Simulation summary

Within MGGAC, MgVO2 (space group C2/m) (+2% uniaxial strain along [100], other dimensions held) is found to have a magnetic moment of 0.0 μ_B/atom.

Within HSE12s, tetragonal Ag2CuRu (space group I-4m2, no. 119) is found to have a magnetic moment of 0.6 μ_B/atom.

tetragonal MnRh2Sn (space group I4/mmm, no. 139) was studied in DFT-r2SCAN, where its magnetic moment equals 0.0 μ_B/atom. Experimentally, MnRh2Sn (L21, Fm-3m) has a saturation moment per atom of 0.775 μB (spontaneous magnetisation at 4.2 or 5 K).

Within PBEsol+SOC, tetragonal KMnSe2 (space group I-4m2, no. 119) is found to have a magnetic moment of 1.0 μ_B/atom.

tetragonal MnRh2Al3 (space group P4/mmm, no. 123) was studied in PBEsol+SOC, where its magnetic moment equals 0.4 μ_B/atom.

Within v2-sregTM, rhombohedral LiMoCl6 (space group R-3, no. 148) is found to have a magnetic moment of 0.1 μ_B/atom.

orthorhombic MnNiIrSn (space group Pmmm, no. 47) was studied in DFT-PBEsol, where its magnetic moment equals 1.0 μ_B/atom.

Within rVV10, triclinic MoN2F4 (space group P-1, no. 2) (+0.8% strain applied along the [100] axis) is found to have a magnetic moment of 0.3 μ_B/atom.

Within DFT (LDA), orthorhombic VZr2TiN4 (space group Cmmm, no. 65) is found to have a magnetic moment of 0.1 μ_B/atom.

Within DFT (LDA), TaNiCo (space group P63/mmc) (on the lattice of TaIrCo) is found to have a magnetic moment of 0.0 μ_B/atom.

tetragonal GdIr2Ga2 (space group I4/mmm, no. 139) (-2% strain applied along the [001] axis) was studied in DFT-PBEsol, where its magnetic moment equals 1.4 μ_B/atom.

MnNiTe4 (space group P2/m) was studied in DFT-HSE06, where its magnetic moment equals 0.6 μ_B/atom.

Within HISS, hexagonal CsTbS2 (space group P63/mmc, no. 194) is found to have a magnetic moment of 1.5 μ_B/atom.

orthorhombic IrPdO4 (space group Cmmm, no. 65) ((001) biaxial strain, ε = +2.25%) was studied in AM05, where its magnetic moment equals 0.0 μ_B/atom.

tetragonal Ti3RuAg4 (space group P4/mmm, no. 123) (constrained to the Ti3RuPd4 lattice) was studied in LDA (VWN), where its magnetic moment equals 0.0 μ_B/atom.

trigonal RuTeF (space group P3m1, no. 156) was studied in DFT-HSE06, where its magnetic moment equals 0.3 μ_B/atom.

orthorhombic Fe3MnB2 (space group Fmm2, no. 42) was studied in DFT (LDA), where its magnetic moment equals 1.0 μ_B/atom.

orthorhombic MnCoNi4 (space group Pmm2, no. 25) (at 5 GPa) was studied in DFT-r2SCAN, where its magnetic moment equals 1.4 μ_B/atom.

trigonal Co2AgAl (space group P3m1, no. 156) (-1% strain applied along the [1-100] axis) was studied in AM05, where its magnetic moment equals 0.8 μ_B/atom.

stannite-type Cu2CoGeSe4 (constrained to the Cu2CoSnSe4 lattice) was studied in DFT-HSE06, where its magnetic moment equals 0.0 μ_B/atom.

Within optB88-vdW, tetragonal SrMnSn (space group P4/nmm, no. 129) (remark: not the ground state) is found to have a magnetic moment of 1.3 μ_B/atom.

Within DFT-PBEsol, L11 CuNi (remark: doubtful) is found to have a magnetic moment of 0.0 μ_B/atom.

cubic Mn2CoSn (space group F-43m, no. 216) (+1.2% strain applied along the [111] axis) was studied in revTPSS, where its magnetic moment equals 2.1 μ_B/atom. In experiments on unstrained Mn2CoSn (F-43m), the saturation moment per atom is 0.745 μB (polycrystal, 5 K, SQUID).

Ni3AuSn2 (space group P6/mmm) (on the lattice of Ni3InSn2) was studied in DFT-HSE06, where its magnetic moment equals 0.0 μ_B/atom.